Computed values

* Ca2YAg3 (P4/mmm): r²SCAN electrons per atom (filled shells, Y 4d) 2.3, band centre from the Fermi level (filled shells, Y 4d) -1.88 eV, electrons per atom (filled shells, Ag 4d) 9.8, band centre from the Fermi level (filled shells, Ag 4d) -5.11 eV
* Sr2SnSe4 (Ama2, no. 40): r2SCAN+rVV10 electron density of states mass 0.75 m_e, effective density of conduction states at 300 K 1.6e+19 per cm³, distance to the next conduction band 0.22 eV, hole mass 1.5 m_e, hole density of states mass 2.8 m_e, effective density of valence states at 300 K 1.2e+20 per cm³
* MoMnIrSi (F-43m, no. 216): r²SCAN states at Fermi level with spin-orbit coupling 0.28 per eV per atom
* GaCrSe3 (Pnma, no. 62): r²SCAN net magnetic moment 0.00 μB/atom
* spinel Lu2CdS4: r2SCAN + spin-orbit coupling r2SCAN gap with the coupling 1.52 eV; vs lab value: band gap 2.5 eV (powder, 300 K, optical)
* Sc5PtAu2 (Pbam, no. 55): r²SCAN states at the Fermi level per eV per atom of its element (Sc 3d) 0.89, states at the Fermi level per eV per atom of its element (Pt 5d) 0.064, states at the Fermi level per eV per atom of its element (Au 5d) 0.084
* beta-cesium monoantimonide (P2_1/c, no. 14): r2SCAN+rVV10 hole mass (along b) 0.33 m_e, hole mass (at 5° from [101]) 1.5 m_e, hole mass (at 8° from [10−1]) 2.5 m_e
* Ta3Pd7Au2 (I4/mmm): r²SCAN electrons per atom (filled shells, Ta 5d) 3.8, band centre from the Fermi level (filled shells, Ta 5d) -3.26 eV, electrons per atom (filled shells, Pd 4d) 9.2, band centre from the Fermi level (filled shells, Pd 4d) -3.73 eV, electrons per atom (filled shells, Au 5d) 9.5, band centre from the Fermi level (filled shells, Au 5d) -5.66 eV
* Sn3GeSe4 (Pm): HSE06 calculated band gap 0.95 eV
* V7P4 (C2/m, no. 12): r²SCAN electrons per atom (filled shells, V 3d) 4.1, band centre from the Fermi level (filled shells, V 3d) -2.39 eV, electrons per atom (filled shells, P 3p) 3.7, band centre from the Fermi level (filled shells, P 3p) -5.09 eV
* RbLi2InBr6 (R-3): r2SCAN+rVV10 field gradient Vzz (Br) 21.7 ×10²¹ V/m², field gradient's asymmetry (Br) 0.06, quadrupole coupling size (Br) 162 MHz, highest NQR line (Br) 81.0 MHz
* Co2IrAl3 (P4/mmm, no. 123): r²SCAN nearest neighbours (Co–Al) 2.47 Å, nearest neighbours (Ir–Al) 2.57 Å